Crystal & Symmetry & Case & experiment & Functional & Calculated smallest direct gap [eV] \\
\hline
zircon-type LuO4P & I41/amd, no. 141 & +3% uniaxial strain along [001], other dimensions held & unstrained LuO4P (I41/amd): optical gap 8.6 eV (host exciton creation energy) & HSE & 7.692 \\